DFT results

With DFT-HSE06, we obtain for Pd10Au2SeS [#139] a theoretical band gap E_g of 0.0 eV. With r2SCAN+D3(BJ), we obtain for BaSbTe2F [#12] a theoretical lowest direct bandgap of 0.633 eV. Calculations on Ga6N2P3As [P3m1] (+4.5% shear strain between [1-100] and [0001]) with DFT-r2SCAN yield a theoretical band gap E_g of 0.0 eV. With DFT-r2SCAN, we obtain for PtPd7 [Cmmm] a largest Pd–ligand distance in the first coordination shell of 2.773 Å. With GFN1-xTB (tight binding), we obtain for Bi8Te3 [R-3m] a lowest optical phonon frequency at Γ (imaginary shown as negative) of 28.04 cm^-1. With DFT (LDA), we obtain for Sc2Te2Se [#71] (remark: doubtful: it includes the strain energy of another functional's geometry) a ΔE_f of -1.3 eV per atom. With GFN1-xTB (tight binding), we obtain for Ge [C2/m] a lowest optical phonon frequency at Γ (imaginary shown as negative) of 46.48 cm^-1. With DFT-HSE06, we obtain for Cu3NbSe4 [#121] a ΔE_f of -0.5 eV per atom. With DFT-HSE06, we obtain for Pb2Cd2SSe3 [#8] a volume of 25 Å3/atom. With PET-OMat-S (machine-learned potential), we obtain for Ca7Bi3O2 [I4/mmm] (+2.4% biaxial strain in the (001) plane) a volume of 26 Å3/atom. With DFT-r2SCAN, we obtain for PdFeCo6 [Cmmm] a volume of 12 Å3/atom. Calculations on CTe2 [#60] with DD-PBE0 yield a theoretical band gap E_g of 1.9 eV. With DFT-PBEsol, we obtain for Ba2WInO6 [Fm-3m] (remark: doubtful: the average over energy may be far from the value at the Fermi level itself, and can even change the other way) a DOS within ~0.2 eV of E_F of 0.760 states/eV per atom. Calculations on Sc3CuZn2CdSi2 [Amm2] with DFT-r2SCAN yield a ΔE_f of -0.6 eV per atom. Calculations on NaCrO2 [C2/m] (on the lattice of InCrO2) with DFT-PBEsol yield a total magnetic moment per atom of 0.0 μB per atom. Calculations on CdZn3S2Se2 [#25] with DFT-PBEsol yield a bulk modulus B of 67 GPa. Calculations on rhombohedral BiFeO3 [#161] (under biaxial strain of +2% in the (11-20) plane) with DFT-HSE06 (remark: doubtful: the k-points may have missed a band edge, or a crossing of bands) yield a theoretical band gap E_g of 3.6 eV. Calculations on Sr2PtNi3 [#166] with DFT-HSE06 yield a lowest optical phonon frequency at Γ (imaginary shown as negative) of 79.73 cm^-1. Calculations on GePb3 [#59] with MACE-MPA-0 (machine-learned potential) yield a ΔE_f of 0.3 eV per atom. In experiments on unstrained MgSiP2 (I-42d), the volume is 20.65 Å³/atom (diffraction). With PET-OMat-S (machine-learned potential), we obtain for chalcopyrite MgSiP2 [I-42d] (-3% uniaxial strain along [110]) a volume of 21 Å3/atom. With r2SCAN+SOC, we obtain for Zr3TiC2Sn2 [#156] (ε = +3.6% along [11-20], all other strain components zero) a DOS within ~0.2 eV of E_F of 0.418 states/eV per atom. Calculations on Mo3Mg [#223] with PET-OMat-S (machine-learned potential) yield a longitudinal sound velocity v_l (polycrystalline) of 5.013 km/s, a S-wave velocity of the polycrystalline material of 1.741 km/s and an elastic-constant Debye temperature T_D of 234.1 K. Calculations on YSc2GaN4 [#1] (P1 ordering, 54% unlike pairs) with DFT-HSE06 yield a theoretical band gap E_g of 1.6 eV. Calculations on Cs2NbI6 [#225] (under biaxial strain of +2.4% in the (110) plane) with DFT-r2SCAN yield a density of 4.537 g/cm³, an average nearest-neighbour interatomic distance of 3.094 Å, a minimum first-shell distance around Cs of 4.075 Å, a largest Cs–ligand distance in the first coordination shell of 4.222 Å and a (110) out-of-plane strain of -1.212 %.